DFT results

| compound | space group | case | theory | remark | result | lab value |
|---|---|---|---|---|---|---|
| PdRuP | F-43m, no. 216 | - | DFT (r2SCAN) | - | unscreened plasma frequency 6.3 eV; square root of the mean-square Fermi velocity 0.77 ×10⁶ m/s; density of states at the Fermi level for both spins 0.37 per eV per atom; dimensionless electron–phonon coupling (EPC) strength λ 0.20; λtr 0.20; energy below which phonons contribute 50% of the transport coupling constant λtr 20 meV | - |
| Y2SiO5 | Pnma, no. 62 | - | DFT (r2SCAN) | - | position of the strongest Raman peak 429 1/cm; strongest Raman peak area as % of total spectral area 13; absolute Raman scattering efficiency of the strongest line 20 ×10⁻⁹ per cm per sr; summed Raman efficiency ΣS_i (all peaks) 150 ×10⁻⁹ per cm per sr; average electronic permittivity εel 3.53 | Y2SiO5 (C2/c): electronic permittivity 3.12 (middle principal value, infrared generalized ellipsometry) |
| ZrSe2 | R-3m, no. 166 | T = 300 K | r²SCAN+rVV10 | - | cubic anharmonic force as a percentage of the harmonic force at classical thermal displacements 18; percent 4-phonon contribution to τ⁻¹ of heat-carrying phonons 9; 100 × κC/(κP + κC) 1 | - |
| AgY2F7 | R-3m, no. 166 | - | DFT (r2SCAN) | - | static εr 9.4 | - |
| ordered Ga0.75Al0.25N | Pm, no. 6 | - | DFT (r2SCAN) | - | powder SHG coefficient 1.46 pm/V; maximum SHG coefficient d for parallel pump and harmonic polarizations 2.01 pm/V; Miller's delta 0.022 pm/V | - |
| Hf3N4 | C2/m | - | DFT (r2SCAN) | - | Hf root mean square displacement (1D RMSD) at 298 K 0.056 Å; N root mean square displacement (1D RMSD) at 298 K 0.062 Å | - |
| rutile-type VF2 | - | - | r²SCAN+U | - | V root mean square displacement (1D RMSD) at 0 K 0.041 Å; F root mean square displacement (1D RMSD) at 0 K 0.063 Å | - |
| SiP | R-3m | holes | HSE06 + SOC | - | Seebeck coefficient S at T = 600 K and doping concentration 1e+18 cm⁻³ 525 uV/K; Seebeck coefficient S at T = 600 K and doping concentration 1e+19 cm⁻³ 328 uV/K; Seebeck coefficient S at T = 600 K and doping concentration 1e+20 cm⁻³ 144 uV/K | - |
| TbMoO4F | P21/c | at 600 K | DFT (r2SCAN) | - | median free path of the heat carriers 11 nm; v_median of heat-carrying phonons 2.4 km/s; thermal-conductivity-weighted median phonon lifetime 3.5 ps | - |
| Bi2SrO6 | P63/mcm, no. 193 | - | DFT (r2SCAN) | - | ν of the strongest IR band 451 1/cm; intensity of the strongest infrared line 2735 km/mol; summed IR intensity ΣI_IR 5213 km/mol; highest polar LO phonon frequency 586 1/cm | - |
| pyrolusite (MnO2) | - | T = 600 K | r²SCAN+U | - | phonon frequency below which 50% of the heat is carried for a grain size of 100 nm 192 1/cm; phonon frequency below which 90% of the heat is carried for a grain size of 100 nm 371 1/cm | - |
| BaGeB2Se6 | P1, no. 1 | - | DFT (r2SCAN) | - | largest electro-optic tensor element rij 5.38 pm/V; largest EO figure of merit n³r 91.7 pm/V; maximum n³r/ε with ε along the applied field 7.76 pm/V | - |
| PdTa | P4/nmm, no. 129 | T = 600 K | DFT (r2SCAN) | - | phonon frequency below which 50% of the heat is carried 98 1/cm; phonon frequency below which 90% of the heat is carried 154 1/cm | - |
| chalcopyrite AlAgS2 | I-42d, no. 122 | Al 2p3/2 core level | hybrid DFT (HSE06) | - | binding energy relative to the valence band maximum 72.86 eV | - |
| HgAgPS4 | Pc, no. 7 | - | DFT (r2SCAN) | signs depend on the cell's orientation | piezoelectric coefficient e31 0.00 C/m2; piezoelectric coefficient e32 0.16 C/m2; piezoelectric coefficient e33 0.03 C/m2; piezoelectric coefficient e35 -0.21 C/m2 | - |
| CaBa2P2 | P21/c, no. 14 | T = 300 K | r²SCAN+rVV10 | - | κL 1.0 W m-1 K-1; isotopically pure κph 1.0 W m-1 K-1; lattice thermal conductivity of a polycrystal with 100 nm grains 0.82 W m-1 K-1; lattice thermal diffusivity 0.86 mm²/s; isochoric heat capacity per unit volume 1.19 MJ/(m³ K); heat-capacity-weighted anharmonic linewidth-to-frequency ratio in percent 2.6 | - |
| Sn4CaSr3O12 | Pm, no. 6 | - | DFT (r2SCAN) | - | Sr root mean square displacement (1D RMSD) at 0 K 0.040 Å; Ca root mean square displacement (1D RMSD) at 0 K 0.052 Å; Sn root mean square displacement (1D RMSD) at 0 K 0.029 Å; O root mean square displacement (1D RMSD) at 0 K 0.058 Å | - |
| SnRuFeTi | F-43m, no. 216 | - | DFT (r2SCAN) | - | Ti-projected mean phonon frequency 232 1/cm; Fe-projected mean phonon frequency 213 1/cm; Ru-projected mean phonon frequency 188 1/cm; Sn-projected mean phonon frequency 171 1/cm | - |
| Dy2GeO5 | C2/c, no. 15 | - | DFT (r2SCAN) | - | electron Fröhlich coupling constant 2.07; stabilisation energy of the electron polaron 128 meV; m*_pol (electron) 0.66 m_e; effective longitudinal optical phonon frequency 60 meV | - |
| AmAsO4 | I41/a, no. 88 | T = 600 K | DFT (r2SCAN) | - | phonon frequency below which 50% of the heat is carried for a grain size of 100 nm 61 1/cm; phonon frequency below which 90% of the heat is carried for a grain size of 100 nm 279 1/cm | - |
| Ba3BN3 | P4/mmm | - | r²SCAN + SOC | The undoped crystal's own electrons and holes change the coefficient by 10 μV/K or more up to 10¹⁸ per cm³ at 600 K and up to 10¹⁹ at 900 K, and the second set's often at heavier doping and lower temperature too. Those values hang on the gap, and on giving electrons and holes the same relaxation time. r2SCAN usually makes a gap too narrow. HSE06 gives these bands a gap of 1.31 eV | equilibrium electron-hole pair density of the undoped crystal at 600 K 5.3e+16 cm^-3; equilibrium electron-hole pair density of the undoped crystal at 900 K 1.3e+18 cm^-3 | - |
| Cs4Sb2O5 | Cm, no. 8 | n-type conduction | HSE06 + SOC | - | Seebeck coefficient S at T = 900 K and doping concentration 1e+18 cm⁻³ -756 uV/K; Seebeck coefficient S at T = 900 K and doping concentration 1e+19 cm⁻³ -558 uV/K; Seebeck coefficient S at T = 900 K and doping concentration 1e+20 cm⁻³ -360 uV/K; Seebeck coefficient S at T = 900 K and doping concentration 1e+21 cm⁻³ -169 uV/K | - |
| FeAs4 | C2/m, no. 12 | - | DFT (r2SCAN) | - | Fe root mean square displacement (1D RMSD) at 0 K 0.036 Å; As root mean square displacement (1D RMSD) at 0 K 0.037 Å | - |
| Ga2MgSiAs4 | I-42m, no. 121 | T = 300 K | DFT (r2SCAN) | - | phonon frequency below which 50% of the heat is carried 48 1/cm; phonon frequency below which 90% of the heat is carried 108 1/cm | - |